HSE06 run on LiInSSe [I212121], -1.5% uniaxial strain along [100] finished: theoretical band gap = 2.87 eV
optB88-vdW run on KAgCu2Br4 [I222, orthorhombic] finished: hole mass (harmonic mean over directions) = 1.144 m_e
PBEsol run on half-Heusler TiPtGe, uniaxially strained by +1% along [001] finished: volume = 17.3 Å³ per atom
LDA run on spinel MgV2O4, uniaxially strained by +0.8% along [001] (remark: not the ground state) finished: density of states within about 0.4 eV of the Fermi level = 0.668 states/eV per atom, spin polarisation near the Fermi level = 75.85 %, largest spin moment on one atom = 1.941 μB [experimental value: MgV2O4 (Fd-3m): ordered moment = 0.47 μB (for V, the component along c, at a low temperature, by neutron diffraction, on a single crystal)]
PBEsol+D3(BJ) run on F [I4/m, tetragonal], under 1 GPa pressure (remark: without LO-TO splitting) finished: highest zone-center phonon frequency = 929 cm⁻¹
DD-r2SCANH+SOC run on Li2Tl2STe3 [C2, monoclinic], (001) biaxial strain, ε = +0.5% finished: theoretical band gap = 1.37 eV
HSE06 run on In2ZrF6 [C2/m, monoclinic] finished: theoretical band gap = 3.48 eV
PBEsol run on Ra3SrSe4 [Cmmm, orthorhombic], cell parameters taken from Ra3SrS4 finished: lowest optical phonon at the zone centre (negative if imaginary) = 36.49 cm⁻¹, mean electronic relative permittivity = 5.709, long-wavelength refractive index (mean over directions) = 2.389
r2SCAN+rVV10 run on Sn4S3SeTe4 [P3m1, trigonal] finished: volume = 27.9 Å³ per atom
AK13 run on RbK4AgO2Te [P4/mmm, tetragonal] (remark: doubtful) finished: hole mass (harmonic mean over directions) = 3.560 m_e
r2SCAN run on AlAs [P42/mnm, tetragonal] finished: lowest optical phonon at the zone centre (negative if imaginary) = 31.96 cm⁻¹
PBEsol+DMFT run on TiAg2 [P4/nmm, tetragonal] finished: largest lasting moment of a d shell in the paramagnet = 0.080 μB, largest instantaneous moment of a d shell = 1.671 μB, mass enhancement of the quasiparticles = 1.115
PBEsol run on Na2MgSnSe4 [I-4, tetragonal] finished: hole mass (harmonic mean over directions) = 0.549 m_e, elastic constant C11 = 51.47 GPa, elastic constant C12 = 22.09 GPa, elastic constant C13 = 21.70 GPa, elastic constant C33 = 16.43 GPa
r2SCAN run on K2Cd2SnTe4 [C2/m, monoclinic] finished: volume = 35.3 Å³ per atom
PBEsol run on MgZn4Se2Te3 [R3m], -2% uniaxial strain along [1-100] finished: theoretical smallest direct gap = 0.537 eV
PBEsol run on Zr3TiAg4In4 [P-43m, cubic] finished: shear modulus (Hill average) = 39.01 GPa, Young's modulus (Hill average) = 103.8 GPa, highest zone-centre vibration of the computed cell = 207.3 cm⁻¹, energy of mixing from ZrAgIn and TiAgIn in the F-43m structure = 6.564 meV/atom, Poisson's ratio (Hill average) = 0.331, longitudinal speed of sound in a polycrystal = 4.458 km/s